DFT results

Calculations on CdCaBr$_{2}$ in R$\bar{3}$m, rhombohedral with PET-OMat-S (machine-learned potential) (remark: doubtful: it relaxed to a cell whose proportions differ from the given one's by over 8%) yield a shear modulus (Hill average) of 2.68 GPa, a Young's modulus (Hill average) of 7.26 GPa, an elastic constant C11 of 19.30 GPa, an elastic constant C12 of 5.30 GPa, an elastic constant C13 of 4.75 GPa and an elastic constant C33 of 11.00 GPa.
Calculations on MoLu$_{2}$O$_{6}$ in I$\bar{4}$2m, tetragonal with PBEsol yield a shear modulus (Hill average) of 45.99 GPa, a Young's modulus (Hill average) of 124.5 GPa, an elastic constant C11 of 177.3 GPa, an elastic constant C12 of 125.4 GPa and an elastic constant C13 of 110.4 GPa.
With MACE-MPA-0 (machine-learned potential), we obtain for CuRuBa$_{2}$N in P4/mmm, tetragonal a shear modulus (Hill average) of 15.63 GPa, a Young's modulus (Hill average) of 41.28 GPa, an elastic constant C11 of 59.67 GPa, an elastic constant C12 of 10.04 GPa, an elastic constant C13 of 18.29 GPa and an elastic constant C33 of 177.7 GPa.
With MACE-MPA-0+D3(BJ) (machine-learned potential), we obtain for SnGeAs$_{2}$ in Cm, monoclinic a shear modulus (Hill average) of 19.51 GPa, a Young's modulus (Hill average) of 50.52 GPa, a highest zone-centre vibration of the computed cell of 255.4 cm⁻¹, an energy of mixing from GeAs and SnAs in the C2/m structure of 17.84 meV/atom and a Poisson's ratio (Hill average) of 0.294.
Calculations on Ta2CSi in Pmc21 with PET-MAD-S 1.6 (machine-learned potential) yield a shear modulus (Hill average) of 99.78 GPa, a Young's modulus (Hill average) of 253.0 GPa, a Poisson's ratio (Hill average) of 0.268, a longitudinal speed of sound in a polycrystal of 5.192 km/s, a transverse speed of sound in a polycrystal of 2.924 km/s and an elastic Debye temperature of 399.0 K.
Calculations on BaCa2O3 in Immm with PBEsol yield a shear modulus (Hill average) of 53.17 GPa, a Young's modulus (Hill average) of 134.5 GPa, a Poisson's ratio (Hill average) of 0.265, a longitudinal speed of sound in a polycrystal of 6.025 km/s and a transverse speed of sound in a polycrystal of 3.405 km/s.
With SevenNet-0 (machine-learned potential), we obtain for Be$_{5}$S$_{4}$Te in I$\bar{4}$m2, tetragonal a shear modulus (Hill average) of 44.48 GPa, a Young's modulus (Hill average) of 113.5 GPa, an elastic constant C11 of 146.7 GPa, an elastic constant C12 of 43.82 GPa, an elastic constant C13 of 60.81 GPa and an elastic constant C33 of 132.6 GPa.
With PET-MAD-S 1.6 (machine-learned potential), we obtain for CsIF in I4/mmm, tetragonal a shear modulus (Hill average) of 6.65 GPa, a Young's modulus (Hill average) of 17.80 GPa, an elastic constant C11 of 23.15 GPa, an elastic constant C12 of 9.72 GPa, an elastic constant C13 of 13.77 GPa and an elastic constant C33 of 60.60 GPa.
With PET-MAD-S 1.6 (machine-learned potential), we obtain for Cu2GaBTe4 in I-4 a shear modulus (Hill average) of 31.34 GPa, a Young's modulus (Hill average) of 79.80 GPa, an elastic constant C11 of 85.89 GPa, an elastic constant C12 of 45.45 GPa, an elastic constant C13 of 45.08 GPa and an elastic constant C33 of 84.21 GPa.
With PET-OMat-S (machine-learned potential), we obtain for Ca$_{4}$N$_{2}$HI in R$\bar{3}$m, rhombohedral a shear modulus (Hill average) of 31.75 GPa, a Young's modulus (Hill average) of 78.56 GPa, an elastic constant C11 of 121.6 GPa, an elastic constant C12 of 34.28 GPa, an elastic constant C13 of 19.18 GPa and an elastic constant C33 of 75.95 GPa.
With PET-MAD-S 1.6 (machine-learned potential), we obtain for Ti$_{2}$ZrSi$_{6}$ in C222, orthorhombic a shear modulus (Hill average) of 95.64 GPa, a Young's modulus (Hill average) of 229.2 GPa, a Poisson's ratio (Hill average) of 0.198, a longitudinal speed of sound in a polycrystal of 7.587 km/s, a transverse speed of sound in a polycrystal of 4.656 km/s and an elastic Debye temperature of 622.2 K.
With PBEsol, we obtain for HgMgS$_{2}$ in C2/m, monoclinic a shear modulus (Hill average) of 14.60 GPa, a Young's modulus (Hill average) of 38.02 GPa, a Poisson's ratio (Hill average) of 0.302, a longitudinal speed of sound in a polycrystal of 3.045 km/s and a transverse speed of sound in a polycrystal of 1.622 km/s.
With PET-OMAD-S (machine-learned potential), we obtain for Al$_{3}$Ga$_{2}$As$_{5}$ in Imm2, orthorhombic a shear modulus (Hill average) of 36.59 GPa, a Young's modulus (Hill average) of 92.60 GPa, a Poisson's ratio (Hill average) of 0.265, a Vickers hardness (empirical estimate) of 5.525 GPa, a longitudinal speed of sound in a polycrystal of 5.147 km/s and a transverse speed of sound in a polycrystal of 2.908 km/s.
With SevenNet-l3i5 (machine-learned potential), we obtain for Ba4SbAs3O14 in C2/m a shear modulus (Hill average) of 70.11 GPa, a Young's modulus (Hill average) of 176.0 GPa, a highest zone-centre vibration of the computed cell of 716.9 cm⁻¹, a Poisson's ratio (Hill average) of 0.255, a longitudinal speed of sound in a polycrystal of 5.967 km/s and a transverse speed of sound in a polycrystal of 3.421 km/s.
With MACE-MPA-0+D3(BJ) (machine-learned potential), we obtain for Mg$_{2}$SiGeO$_{6}$ in C2/m, monoclinic a shear modulus (Hill average) of 94.42 GPa, a Young's modulus (Hill average) of 244.4 GPa, a highest zone-centre vibration of the computed cell of 772.2 cm⁻¹, an energy of mixing from MgSiO3 and MgGeO3 in the Cmcm structure of 5.698 meV/atom, a Poisson's ratio (Hill average) of 0.294 and a longitudinal speed of sound in a polycrystal of 8.318 km/s.
Calculations on AlGa$_{3}$P$_{2}$Sb$_{2}$ in Cmm2, orthorhombic with rVV10+SOC yield a shear modulus (Hill average) of 33.92 GPa, a Young's modulus (Hill average) of 84.60 GPa, a Poisson's ratio (Hill average) of 0.247, a Vickers hardness (empirical estimate) of 5.122 GPa, a longitudinal speed of sound in a polycrystal of 4.785 km/s and a transverse speed of sound in a polycrystal of 2.774 km/s.
Calculations on Sn$_{2}$GeS$_{3}$Se$_{3}$ in P3m1, trigonal with rVV10 yield a shear modulus (Hill average) of 15.87 GPa, a Young's modulus (Hill average) of 41.47 GPa, an elastic constant C11 of 99.28 GPa, an elastic constant C12 of 35.91 GPa, an elastic constant C13 of 17.50 GPa and an elastic constant C33 of 34.07 GPa.
Calculations on Y$_{4}$GaInSb$_{6}$ in Cm, monoclinic with MACE-MPA-0 (machine-learned potential) yield a shear modulus (Hill average) of 10.70 GPa, a Young's modulus (Hill average) of 29.47 GPa, a Poisson's ratio (Hill average) of 0.376, a longitudinal speed of sound in a polycrystal of 3.305 km/s, a transverse speed of sound in a polycrystal of 1.472 km/s and an elastic Debye temperature of 150.3 K.
With PET-OMat-S (machine-learned potential), we obtain for NaBTiO$_{4}$ in I$\bar{4}$, tetragonal a shear modulus (Hill average) of 34.46 GPa, a Young's modulus (Hill average) of 87.04 GPa, an elastic constant C11 of 112.3 GPa, an elastic constant C12 of 27.87 GPa, an elastic constant C13 of 40.69 GPa and an elastic constant C33 of 108.4 GPa.
Calculations on SnRhMnTi in F$\bar{4}$3m, cubic with MACE-MPA-0 (machine-learned potential) yield a shear modulus (Hill average) of 50.57 GPa, a Young's modulus (Hill average) of 134.7 GPa, an elastic constant C11 of 155.9 GPa, an elastic constant C12 of 122.0 GPa, an elastic constant C44 of 100.7 GPa and a Poisson's ratio (Hill average) of 0.332.
Calculations on double perovskite CoFeLa$_{2}$O$_{6}$ in R$\bar{3}$, rhombohedral with PBEsol yield a shear modulus (Hill average) of 63.30 GPa, a Young's modulus (Hill average) of 171.1 GPa, an elastic constant C11 of 273.6 GPa, an elastic constant C12 of 163.5 GPa, an elastic constant C13 of 135.7 GPa and an elastic constant C33 of 311.8 GPa.
With PET-MAD-S 1.6 (machine-learned potential), we obtain for SnZn$_{6}$Y$_{2}$ in P$\bar{3}$m1, trigonal a shear modulus (Hill average) of 26.74 GPa, a Young's modulus (Hill average) of 71.65 GPa, an elastic constant C11 of 103.6 GPa, an elastic constant C12 of 55.85 GPa, an elastic constant C13 of 58.16 GPa and an elastic constant C33 of 120.8 GPa.
Calculations on Hf3Ge3N8 in R-3m with SevenNet-0 (machine-learned potential) yield a shear modulus (Hill average) of 80.81 GPa, a Young's modulus (Hill average) of 216.6 GPa, a highest zone-centre vibration of the computed cell of 829.7 cm⁻¹, an energy of mixing from Ge3N4 and Hf3N4 in the Fd-3m structure of 110.7 meV/atom, a Poisson's ratio (Hill average) of 0.340 and a longitudinal speed of sound in a polycrystal of 6.207 km/s.
Calculations on Tl$_{2}$SrO$_{2}$ in R$\bar{3}$m, rhombohedral with rev-vdW-DF2 yield a shear modulus (Hill average) of 19.30 GPa, a Young's modulus (Hill average) of 49.12 GPa, an elastic constant C11 of 84.88 GPa, an elastic constant C12 of 34.31 GPa and an elastic constant C13 of 19.41 GPa.
Calculations on CsCaSbBr6 in P312 with PET-OMAD-S (machine-learned potential) yield a shear modulus (Hill average) of 3.72 GPa, a Young's modulus (Hill average) of 10.07 GPa, an elastic constant C11 of 18.74 GPa, an elastic constant C12 of 12.41 GPa, an elastic constant C13 of 6.44 GPa and an elastic constant C33 of 17.28 GPa.
With PBEsol, we obtain for B$_{4}$P$_{2}$AsSb in R3m, rhombohedral a shear modulus (Hill average) of 124.4 GPa, a Young's modulus (Hill average) of 288.1 GPa, an elastic constant C11 of 316.2 GPa, an elastic constant C12 of 56.85 GPa and an elastic constant C13 of 42.79 GPa.
Calculations on Al$_{2}$Ga$_{3}$P$_{3}$Sb$_{2}$ in Imm2, orthorhombic with PET-OMat-S (machine-learned potential) yield a shear modulus (Hill average) of 37.86 GPa, a Young's modulus (Hill average) of 94.29 GPa, a Poisson's ratio (Hill average) of 0.245, a Vickers hardness (empirical estimate) of 5.717 GPa, a longitudinal speed of sound in a polycrystal of 5.212 km/s and a transverse speed of sound in a polycrystal of 3.028 km/s.
Calculations on Rh$_{2}$Mn in C2/m, monoclinic with SevenNet-0 (machine-learned potential) (remark: not the ground state) yield a shear modulus (Hill average) of 43.63 GPa, a Young's modulus (Hill average) of 120.8 GPa, a Poisson's ratio (Hill average) of 0.384, a longitudinal speed of sound in a polycrystal of 4.713 km/s, a transverse speed of sound in a polycrystal of 2.043 km/s and an elastic Debye temperature of 286.4 K.
Measurements on TaKO3 (Pm-3m) find a shear modulus of 124 GPa, a Young's modulus of 316 GPa, a C11 of 393.6 GPa, a C12 of 102.7 GPa (cubic perovskite, single crystal, Brillouin scattering) and a C44 of 109 GPa (at room temperature). With PBEsol, we obtain for cubic perovskite TaKO$_{3}$ a shear modulus (Hill average) of 129.3 GPa, a Young's modulus (Hill average) of 320.5 GPa, an elastic constant C11 of 459.4 GPa, an elastic constant C12 of 77.64 GPa and an elastic constant C44 of 99.18 GPa.
With PBEsol, we obtain for BaSnF6 in R-3m a shear modulus (Hill average) of 22.58 GPa, a Young's modulus (Hill average) of 59.59 GPa, an elastic constant C11 of 89.51 GPa, an elastic constant C12 of 44.90 GPa and an elastic constant C13 of 28.81 GPa.
With PET-MAD-S 1.6 (machine-learned potential), we obtain for Al$_{2}$Hg$_{2}$MgBa in P$\bar{3}$m1, trigonal a shear modulus (Hill average) of 15.96 GPa, a Young's modulus (Hill average) of 43.48 GPa, an elastic constant C11 of 95.97 GPa, an elastic constant C12 of 47.54 GPa, an elastic constant C13 of 28.15 GPa and an elastic constant C33 of 80.88 GPa.
With SevenNet-0 (machine-learned potential), we obtain for AuNiZr$_{2}$ in P4mm, tetragonal a shear modulus (Hill average) of 17.78 GPa, a Young's modulus (Hill average) of 51.24 GPa, an elastic constant C11 of 177.5 GPa, an elastic constant C12 of 149.8 GPa, an elastic constant C13 of 122.7 GPa and an elastic constant C33 of 161.2 GPa.